First-principles data

In the lab, unstrained SrS (Fm-3m) shows a band gap of 4.1 eV. According to HSE06 hybrid DFT, strontium sulphide (#225) (lattice fixed to that of BaS) has a calculated band-gap energy of 3.7 eV.
At the GGA-PBEsol level, NbTiMo2 (#225) shows a volumetric mass density of 8.749 g/cm³, an average nearest-neighbor distance of 2.737 angstrom, a unit-cell edge length a of 6.321 angstrom and an average distance from the Ti site to its 8 nearest neighbors of 2.737 angstrom.
According to WC, Cu3Rh (#221) has a DOS near EF (about ±0.4 eV) of 0.811 states/eV per atom.
As measured, InP (F-43m) at ambient pressure has a bulk modulus of 71 GPa (from measured elastic constants). At the GGA-PBEsol level, ZB indium(III) phosphide (under 8 GPa) shows a bulk modulus K of 102 GPa.